Computed values

Q: What does r²SCAN+rVV10 give for cubic MgCa₂₆O₂₇ in Fm-3m?
A: The average volume per atom is 13.5 Å³ per atom.

Task: estimate the r²SCAN+D4 result for trigonal GeS₂O₈ in P-3.
Answer: average volume per atom 11.6 Å³ per atom

Experimentally, VZrP (Pnma) has a volume of 15.39 Å³/atom (diffraction).
Task: estimate the r2SCAN result for orthorhombic VZrP in Pnma.
Answer: average volume per atom 15.3 Å³ per atom

Q: What does r2SCAN give for tetragonal HeTi₂Ni₂Al₁₀ in I4/mmm?
A: The average volume per atom is 14.5 Å³ per atom.